When Sb4SeTe5 (space group P1) (+0.5% biaxial strain in the (010) plane) is calculated with SevenNet-0+D3(BJ) (machine-learned potential), the V/N is 31 Å³/atom.

We ran DFT-r2SCAN on LuAu2In (space group Fm-3m, no. 225) and found that its DOS near EF (about ±0.2 eV) is 0.387 states/eV per atom and its Fermi-surface average of vF is 9.432 10⁵ m/s.

We ran DFT-PBE on Ni3Al4 (space group C2/m, no. 12) (-1% uniaxial deformation along [001]) and found that its lattice parameter a is 11.50 Å, its unit-cell parameter b is 3.893 Å, its c-axis lattice parameter is 4.752 Å, its ρ is 4.654 g/cm^3, its average nearest-neighbor distance is 2.413 Å and its shortest Ni–neighbor distance in the first coordination shell is 2.406 Å.

We ran PBE+D3 on CuO (space group P42/mmc, no. 131) (-1.2% uniaxial deformation along [001]) and found that its computed band gap is 0.0 eV.

We ran WC on Hf2TiMoSi4 (space group Pm, no. 6) (+2% biaxial strain parallel to (001)) and found that its DOS near EF (about ±0.2 eV) is 0.602 states/eV per atom.

When PtNiSi2 (space group Pmc21, no. 26) is calculated with DFT-r2SCAN, the DOS near EF (about ±0.2 eV) is 0.237 states/eV per atom.

When CuCrSnS4 (space group Imma, no. 74) is calculated with DFT-PBEsol, the V/N is 18 Å³/atom.

We ran DFT (LDA) on VPtTe4 (space group P2/m) (-0.75% uniaxial strain along [001]) and found that its net magnetization is 0.3 μB per atom.

When a two-dimensional structure of As3In2GaSe6Te3 (fixed Sb3In2GaSe6Te3 cell) is calculated with DFT-PBE (remark: doubtful), the valence band maximum below the vacuum level is 4.9 eV.

When Ta2NbVO10 (space group Pm, no. 6) (+0.75% uniaxial deformation along [001]) is calculated with DFT-PBE, the V/N is 14 Å³/atom.

We ran DFT-r2SCAN on Zn3MoN4 (space group Pmc21, no. 26) and found that its V/N is 12 Å³/atom. In the lab, Zn3MoN4 (Pmn21) shows a volume of 12.33 Å³/atom (295 K, diffraction).

When HfC (space group P63mc, no. 186) is calculated with HSE06@PBE, the computed band gap is 1.3 eV.

We ran DFT-PBEsol on GeWO5 (space group I4mm, no. 107) (remark: doubtful) and found that its directional harmonic mean hole mass ⟨1/mh*⟩⁻¹ is 1.414 m_0.

When WMoO6 (space group P4mm) (at 9 GPa) is calculated with PET-MAD-S 1.6 (machine-learned potential), the wavenumber of the lowest-lying optical phonon at the Brillouin zone centre (negative if imaginary) is -159.0 cm⁻¹.

When Fe2Co2PtNi7 (space group Pmm2, no. 25) (+3% biaxial strain parallel to (001)) is calculated with DFT-PBE, the lattice parameter a is 3.678 Å, the unit-cell parameter b is 3.735 Å, the c-axis lattice parameter is 10.22 Å, the ρ is 9.883 g/cm^3, the average nearest-neighbor distance is 2.486 Å and the shortest Co–neighbor distance in the first coordination shell is 2.462 Å.

We ran DFT-PBE on TiVO4 (space group I-4m2, no. 119) (-1.2% uniaxial deformation along [001]) and found that its net magnetization is 0.2 μB per atom.